First-principles data

orthorhombic CrNbO₄ (Cmcm) by SevenNet-0 (machine-learned potential) → mean atomic volume 13 Å3/atom
Ba3Zr2TiO9 (P4/mmm) by MACE-MPA-0 (machine-learned potential) → mean atomic volume 15 Å3/atom
orthorhombic B₂FeMo (Pmc2₁), -1% (100) biaxial strain by GGA-PBEsol → mean atomic volume 9 Å3/atom
monoclinic Ge₅P₈Si (Pm) by SevenNet-0 (machine-learned potential) → mean atomic volume 23 Å3/atom
trigonal Hf₂Se₆Zr (P-3m1), +1.2% (0001) biaxial strain by PET-OMat-S+D3(BJ) (machine-learned potential) → mean atomic volume 25 Å3/atom
Hf3ZrSe8 (C2/m), -1% biaxial strain in the (100) plane by PET-OMat-S+D3(BJ) (machine-learned potential) → mean atomic volume 24 Å3/atom
Nd3PrFe8P8 (P4/mmm) by GGA-PBE → mean atomic volume 15 Å3/atom
tetragonal Au₄O₄V (I-42m) by PET-OMat-S (machine-learned potential) → mean atomic volume 16 Å3/atom
rhombohedral ScSe₂Tl (R-3m) by PET-OMat-S (machine-learned potential) → mean atomic volume 27 Å3/atom
rhombohedral O₄SiZr (R-3m), at 4 GPa by GGA-PBE → mean atomic volume 22 Å3/atom; vs experiment: O4SiZr (I41/amd) at ambient pressure: volume = 10.91 Å³/atom (diffraction)
rhombohedral IrRu (R-3m) by vdW-DF → mean atomic volume 15 Å3/atom
fluorite-type NiSi₂ by PET-MAD-S 1.6 (machine-learned potential) → mean atomic volume 13 Å3/atom; vs experiment: volume = 13.17 Å³/atom (diffraction)
hexagonal Cr₂PSb (P-6m2) by GGA-PBE (remark: not the ground state) → mean atomic volume 17 Å3/atom
hexagonal AlInO₃ (P6₃/mmc) by SevenNet-0+D3(BJ) (machine-learned potential) → mean atomic volume 11 Å3/atom
cubic CoCrRuSi (F-43m) by GGA-PBEsol → mean atomic volume 12 Å3/atom
fluorite-type O₂Si by GGA-PBEsol → mean atomic volume 8 Å3/atom; vs experiment: O2Si (P3221): volume = 12.55 Å³/atom (diffraction)